First-principles data

| compound | space group | case | functional | result | experiment |
|---|---|---|---|---|---|
| delafossite CuFeO2 | R-3m | - | HSE06 | bulk modulus calculated with the HSE06 hybrid functional 160 GPa; shear modulus (HSE06) 52 GPa; E (HSE06) 141 GPa | bulk modulus = 148 GPa (powder, high-pressure X-ray diffraction) |
| Nb3N | Cmcm, orthorhombic | - | r²SCAN | formation energy -0.42 eV/atom | - |
| LiCu2NbS4 | I-4, tetragonal | - | r²SCAN | volume per atom 19.4 A^3/atom | - |
| CoAl3O6 | R-3 | - | r²SCAN | mass per unit volume 4.60 g/cm3; energy relative to competing phases 26 meV/atom; atomisation energy per atom 6.04 eV/atom | - |
| NaFeB2O6 | C2/c | - | r²SCAN | mass per unit volume 3.94 g/cm3; energy relative to competing phases 127 meV/atom; atomisation energy per atom 5.47 eV/atom | - |
| Ca2PN3 | Cmce, orthorhombic | - | AFQMC on the volume (with the RPA's size correction) | B_0 (AFQMC) 129 GPa; AFQMC atomic volume 12.54 A^3/atom; volume correction ΔV/V from AFQMC 0.1 % | - |
| Mo3Fe2C | P4132, cubic | (100) face | r²SCAN | surface energy 2.70 J m-2 | - |
| Th5FePd14 | C2/m, monoclinic | double counting: fixed, bands: pbesol, kelvin: 600 | PBEsol+DMFT at 600 K with a fixed double counting, paramagnetic | paramagnetic DMFT band gap 0.0 eV; effective mass enhancement from dynamical mean-field theory 2.36; Sommerfeld parameter γ per f.u. in dynamical mean-field theory (DMFT) 46.1 mJ/(mol K²); maximum single-axis long-lived local moment of the paramagnetic phase from DMFT 1.46 μ_B; largest DMFT instantaneous on-site magnetic moment (z component) 2.12 μ_B | - |
| Au6AlSi | P2/c, monoclinic | - | r²SCAN | formation energy -0.09 eV/atom | - |
| Ag2InGe | P63/mmc, hexagonal | - | r²SCAN | magnetic moment 0.00 μB per atom | - |
| Cu2NiWO5 | P4/nmm, tetragonal | - | r2SCAN+U | mass per unit volume 6.03 g/cm3; energy relative to competing phases 294 meV/atom; DOS(E_F) 0.10 per eV per atom | - |
| La5PbGe2O | I4/mcm, tetragonal | - | r²SCAN | calculated energy gap 0.00 eV | - |
| BaMgTe2 | I-42d, tetragonal | - | HSE06 | volume per atom 37.6 A^3/atom | - |
| NiPd2O3 | C2/c | - | r2SCAN+U | formation energy -0.71 eV/atom | - |
| SrLaCuRuO6 | Pc | - | r2SCAN+U | calculated energy gap 1.03 eV | - |
| Mn2Ga6P | Cmm2 | - | r²SCAN | largest atomic magnetic moment 3.78 μ_B; μ_0M_s 0.01 T; absolute DOS spin polarization at E_F 0.00 % | - |
| ZnMoN2 | R3m | - | HSE06 | calculated energy gap 0.58 eV | - |
| CdFe4V2O12 | P1 | - | r2SCAN+U | G-modulus 47 GPa; Young's modulus E 122 GPa | - |
| CeSm2Ru2 | C2/c, monoclinic | (100) face | r²SCAN | surface energy 1.26 J m-2 | - |
| TbTiTaN4 | Pnma, orthorhombic | - | r²SCAN | mass per unit volume 9.18 g/cm3; energy relative to competing phases 8 meV/atom | - |
| V3O4 | I41md, tetragonal | transition: Néel | r2SCAN+U fit to orders, Monte Carlo | Néel temperature from energy mapping 280 K | - |
| Ti2O3 | Fddd | - | r²SCAN | formation energy -3.13 eV/atom | Ti2O3 (R-3c): formation enthalpy = -1570 kJ/mol (298 K) |
| MgV4O5 | I4/m | - | r2SCAN+U | largest atomic magnetic moment 2.18 μ_B; μ_0M_s 0.00 T; E(lowest non-FM order) − E(FM) -296 meV per magnetic atom | - |
| Ga3CrTe6 | C2/m, monoclinic | - | r2SCAN+rVV10 | volume per atom 30.0 A^3/atom | - |